Q: What does PBEsol give for Co2Si2Zr (I4/mmm, No. 139)?
A: The enthalpy of formation is -0.88 eV per atom.

As measured, LiAlO2 (Pna21) has a = 5.28, b = 6.3, c = 4.9 Å (on the paper's own axes).
Q: What does PBEsol give for beta-lithium aluminate?
A: The cell parameter a is 5.274 Å, the unit-cell edge length b is 6.280 Å and the lattice parameter c is 4.889 Å.

Q: What does PET-OMat-S (machine-learned potential) give for Ge2SiSn (Cm, No. 8)?
A: The enthalpy of formation is 0.05 eV per atom.

When bulk Ti (P63/mmc) is measured, the band gap is 0 eV (a metal, no gap).
Task: estimate the PBEsol result for a (110)-oriented face-centered cubic titanium surface (t_film = 22.9 Å).
Answer: calculated bandgap energy 0.00 eV

Task: estimate the WC result for Na8S3Se (Pm-3m, No. 221).
Answer: harmonic average of the effective mass of holes over crystal directions 0.890 m₀

Task: estimate the SevenNet-0 (machine-learned potential) result for Cd3Mg3S4Se2 (P3m1, No. 156).
Answer: c44 7.30 GPa and max. Γ phonon freq. (computed cell) 336.3 cm-1

Task: estimate the PBE result for the (010) surface of CuBiTeSe (Pmc21) (13.1 Å film).
Answer: ionization energy 4.64 eV

Q: What does PBE give for NaLi3Al4O8 (C2)?
A: The atomic volume is 11.4 Å³/atom.

Q: What does HSE06@PBE give for a (001)-oriented α-cristobalite germanium dioxide surface (t_film = 5.5 Å)?
A: The conduction band minimum below the vacuum level is 5.79 eV.

Q: What does r2SCAN+rVV10 give for a neutral O_i center in SeTe7W4 (Cm, No. 8) (24 atoms/cell)?
A: The calculated maximum bandgap in the neighbourhood of the Fermi energy is 0.877 eV and the calculated electronic gap between occupied and empty levels is 0.877 eV.

Q: What does r²SCAN give for a (100)-oriented Cu2LaSn2 surface (P4/nmm, No. 129) (t_film = 6.8 Å)?
A: The WF is 4.03 eV.

Task: estimate the optB88-vdW result for the (110) surface of GeSi3 (Pmma) (4.1 Å film, hydrogen-capped).
Answer: calculated bandgap energy 2.68 eV